GeInMn₂ in P4/mmm
functional: PBEsol
elastic modulus C12: 91.23 GPa
elastic modulus C13: 89.18 GPa
elastic modulus C33: 194.4 GPa
elastic modulus C44: 59.31 GPa
largest atomic spin magnetic moment: 1.934 μB
magnetocrystalline anisotropy energy (positive for an easy axis): 0.050 meV atom⁻¹

AlFeRu₂ in Fm3̄m
functional: LDA
remark: not the ground state
elastic modulus C12: 194.2 GPa
elastic modulus C44: 162.6 GPa
largest atomic spin magnetic moment: 2.480 μB
magnetocrystalline anisotropy energy (positive for an easy axis): 0.000 meV atom⁻¹
magnetocrystalline anisotropy constant K (K > 0 for an easy axis): 0.000 MJ/m³
element-resolved orbital moment for the most magnetic element: 0.080 μB

Ga₂Mn in P4/mmm
functional: PBEsol
elastic modulus C12: -1.64 GPa
elastic modulus C13: 62.89 GPa
elastic modulus C33: 307.6 GPa
elastic modulus C44: 77.92 GPa
largest atomic spin magnetic moment: 1.444 μB
polycrystalline Poisson's ratio ν (Hill average): 0.235

Cu₂MoSe₄ in I4̄2m
functional: rev-vdW-DF2
elastic modulus C12: 14.22 GPa
elastic modulus C13: 12.36 GPa
elastic modulus C33: 30.16 GPa
elastic modulus C44: 11.99 GPa
polycrystalline Poisson's ratio ν (Hill average): 0.232

CrMn2Pt in Fm-3m
functional: PBEsol
remark: doubtful
elastic modulus C12: 130.0 GPa
elastic modulus C44: 106.0 GPa
largest atomic spin magnetic moment: 3.296 μB
polycrystalline Poisson's ratio ν (Hill average): 0.338

CoSn in Pm-3m
functional: PBEsol
elastic modulus C12: 130.1 GPa
elastic modulus C44: 24.65 GPa
largest atomic spin magnetic moment: 0.646 μB
polycrystalline Poisson's ratio ν (Hill average): 0.440
longitudinal sound velocity v_l (polycrystalline): 4.023 km s⁻¹
polycrystalline shear wave velocity: 1.319 km s⁻¹

beta-cobalt
functional: r²SCAN
elastic modulus C12: 177.5 GPa
elastic modulus C44: 168.8 GPa
largest atomic spin magnetic moment: 1.877 μB
polycrystalline Poisson's ratio ν (Hill average): 0.283
longitudinal sound velocity v_l (polycrystalline): 6.312 km s⁻¹
polycrystalline shear wave velocity: 3.470 km s⁻¹
expt.: C12 = 160 GPa (298 K), C44 = 92 GPa (298 K), Poisson's ratio = 0.337 (β (fcc), 298 K); Co (P63/mmc): longitudinal speed of sound = 5.73 km/s (polycrystal), transverse speed of sound = 3.1 km/s (293 K); Co (cubic close-packed (fcc), nanocrystalline, Fm-3m): ordered moment = 1.8 μB (film, 21.6 nm, for Co, 300 K, SQUID magnetometry)

Fe₃Mo in Pm3̄m
functional: r²SCAN
remark: doubtful
elastic modulus C12: 197.7 GPa
elastic modulus C44: 127.7 GPa
largest atomic spin magnetic moment: 1.819 μB
polycrystalline Poisson's ratio ν (Hill average): 0.359
longitudinal sound velocity v_l (polycrystalline): 5.799 km s⁻¹
polycrystalline shear wave velocity: 2.721 km s⁻¹

B2 plutonium monosulfide
functional: vdW-DF2
elastic modulus C12: 40.68 GPa
elastic modulus C44: 22.62 GPa
largest atomic spin magnetic moment: 5.676 μB
polycrystalline Poisson's ratio ν (Hill average): 0.315
longitudinal sound velocity v_l (polycrystalline): 3.297 km s⁻¹
polycrystalline shear wave velocity: 1.715 km s⁻¹

CoFeGeMo in F4̄3m
functional: PBEsol
elastic modulus C12: 219.3 GPa
elastic modulus C44: 100.6 GPa
largest atomic spin magnetic moment: 1.221 μB
polycrystalline Poisson's ratio ν (Hill average): 0.376
longitudinal sound velocity v_l (polycrystalline): 5.870 km s⁻¹
polycrystalline shear wave velocity: 2.618 km s⁻¹

InS₂Sb in P4/mmm
functional: GAM
elastic modulus C12: 28.68 GPa
elastic modulus C44: 18.72 GPa
longitudinal sound velocity v_l (polycrystalline): 3.602 km s⁻¹

Fe₂InTi in P4/mmm
functional: rVV10
elastic modulus C12: 75.43 GPa
elastic modulus C13: 118.7 GPa
elastic modulus C33: 176.8 GPa
elastic modulus C44: 104.5 GPa
largest atomic spin magnetic moment: 0.922 μB
magnetocrystalline anisotropy energy (positive for an easy axis): -0.023 meV atom⁻¹

MnCd2 in P4/mmm
functional: PBEsol
remark: not the ground state
elastic modulus C12: 15.36 GPa
elastic modulus C13: 48.19 GPa
elastic modulus C33: 116.0 GPa
elastic modulus C44: 45.25 GPa
largest atomic spin magnetic moment: 3.422 μB
polycrystalline Poisson's ratio ν (Hill average): 0.297

Ta2MoOs in Fm-3m, on the lattice of Ta2MoFe
functional: r²SCAN
remark: doubtful
elastic modulus C12: 210.1 GPa

GaMn₂Ti in Fm3̄m, on the lattice of TiRu2Ga
functional: PBEsol
remark: doubtful
elastic modulus C12: 81.08 GPa
elastic modulus C44: 81.40 GPa
largest atomic spin magnetic moment: 1.908 μB
polycrystalline Poisson's ratio ν (Hill average): 0.256
longitudinal sound velocity v_l (polycrystalline): 5.402 km s⁻¹
polycrystalline shear wave velocity: 3.093 km s⁻¹

B2 TiCo in Pm-3m
functional: PBEsol
elastic modulus C12: 150.8 GPa
elastic modulus C44: 64.73 GPa
largest atomic spin magnetic moment: 0.750 μB
polycrystalline Poisson's ratio ν (Hill average): 0.364
longitudinal sound velocity v_l (polycrystalline): 5.936 km s⁻¹
polycrystalline shear wave velocity: 2.741 km s⁻¹
expt.: C12 = 129 GPa (rectangular parallelepiped resonance), C44 = 68 GPa (rectangular parallelepiped resonance)

CuTi in Pm3̄m, on the lattice of CuHf
functional: PBEsol
elastic modulus C12: 57.64 GPa
elastic modulus C44: 47.50 GPa
largest atomic spin magnetic moment: 0.627 μB
polycrystalline Poisson's ratio ν (Hill average): 0.298
longitudinal sound velocity v_l (polycrystalline): 4.477 km s⁻¹
polycrystalline shear wave velocity: 2.403 km s⁻¹
expt.: unstrained CuTi (amorphous): Poisson's ratio = 0.36 (293 K)

MgMnCoPt in F-43m, on the lattice of MgMnRhPt
functional: r²SCAN
elastic modulus C12: 74.74 GPa
elastic modulus C44: 78.00 GPa
largest atomic spin magnetic moment: 3.861 μB
polycrystalline Poisson's ratio ν (Hill average): 0.271
longitudinal sound velocity v_l (polycrystalline): 4.088 km s⁻¹
polycrystalline shear wave velocity: 2.292 km s⁻¹